DFT results

According to SevenNet-0 (machine-learned potential), Zr3Ti3CuSe2 [P-62m] has a V/N of 17.9 A^3/atom. At the PET-OMat-S (machine-learned potential) level, half-Heusler ScPdSb [F-43m] (+1% biaxial strain in the (001) plane) shows a V/N of 21.9 A^3/atom. At the HSE12s level, SrCO3 [R3m, No. 160] shows a V/N of 12.9 A^3/atom. Experiment gives SrCO3 (Pnma) a volume of 12.95 Å³/atom (diffraction). According to r2SCAN+D3(BJ), AgAlBaGe2 [I-4m2, No. 119] has a V/N of 22.2 A^3/atom. At the PBEsol level, tetragonal Ni3Ta shows a V/N of 11.9 A^3/atom. In experiments on it, the volume is 12.26 Å³/atom (diffraction). According to r2SCAN+rVV10, fluorite-type CoSi2 has a V/N of 12.5 A^3/atom. In experiments on it, the volume is 12.87 Å³/atom (diffraction). At the PBEsol+D3 level, Au4RbCs3 [Pm-3m, No. 221] shows a V/N of 38.3 A^3/atom. According to SevenNet-l3i5 (machine-learned potential), TaN [I41md] has a V/N of 10.9 A^3/atom. Experiment gives TaN (P6/mmm) a volume of 11.31 Å³/atom (diffraction). At the TPSS level, Ta4Si2CN [P-3m1, No. 164] shows a V/N of 13.7 A^3/atom. At the SevenNet-l3i5 (machine-learned potential) level, Mg2ZnCdPt2O8 [Imm2] shows a V/N of 12.1 A^3/atom. At the LDA level, Zn4MgSSe4 [I-4m2, No. 119] (-2% [001] uniaxial strain) shows a V/N of 22.2 A^3/atom. According to PET-OMat-S+D3(BJ) (machine-learned potential), Hg2TeSe [Pmn2_1, No. 31] has a V/N of 29.6 A^3/atom. At the r2SCAN+D4 level, SrCaCdI6 [P312] shows a V/N of 41.6 A^3/atom. At the PBEsol level, Ca2O2Br3 [C2/m, No. 12] shows a V/N of 24.6 A^3/atom. According to PBEsol, chalcopyrite-type CuPN2 has a V/N of 9.5 A^3/atom. At the r2SCAN level, AlCuPt2 [P4/mmm, No. 123] shows a V/N of 13.8 A^3/atom. According to r2SCAN, Ga2In5N7 [I-4m2, No. 119] has a V/N of 14.3 A^3/atom. According to PET-MAD-S 1.6 (machine-learned potential), WS3 [P4/nmm, No. 129] (remark: doubtful: it relaxed to a cell whose proportions differ from the given one's by over 8%) has a V/N of 28.3 A^3/atom. According to SCAN, Al5Nb3 [Fmm2, No. 42] has a V/N of 16.7 A^3/atom. According to SevenNet-0 (machine-learned potential), MnSr2O3 [Immm, No. 71] has a V/N of 15.7 A^3/atom. At the LDA level, AlNiMoNb [F-43m, No. 216] shows a V/N of 14.2 A^3/atom. According to MS-B86bl, SnGaPd [F-43m, No. 216] has a V/N of 20.0 A^3/atom. At the GFN1-xTB (tight binding) level, BN [Fmm2, No. 42] shows a V/N of 9.3 A^3/atom. In experiments on BN (F-43m), the volume is 5.91 Å³/atom (diffraction). According to PBEsol, Zn2PN3 [Cmc2_1, No. 36] ((010) in-plane biaxial strain of +1%) has a V/N of 10.5 A^3/atom. According to PBEsol, chalcopyrite GaCuS2 (-2% [110] uniaxial strain) has a V/N of 18.1 A^3/atom. Measurements on unstrained GaCuS2 (I-42d) find a volume of 18.72 Å³/atom (diffraction). According to LDA, K2N2F [C2/m, No. 12] has a V/N of 16.6 A^3/atom. According to OFR2, WTa2N3 [P-62c, No. 190] has a V/N of 11.2 A^3/atom. According to r2SCAN+SOC, WV4 [I4/m, No. 87] has a V/N of 13.8 A^3/atom. At the AM05 level, Nb4TaN5 [Amm2, No. 38] shows a V/N of 10.8 A^3/atom. According to HSE06, 4H-SiC [P6_3mc, No. 186] has a V/N of 10.3 A^3/atom. In experiments on SiC (R3m), the volume is 10.33 Å³/atom (diffraction). At the LDA level, Zn2SSe [R3m] shows a V/N of 20.2 A^3/atom. According to r2SCAN, TaLaBa2O6 [R-3, No. 148] ((0001) in-plane biaxial strain of -3%) has a V/N of 15.9 A^3/atom.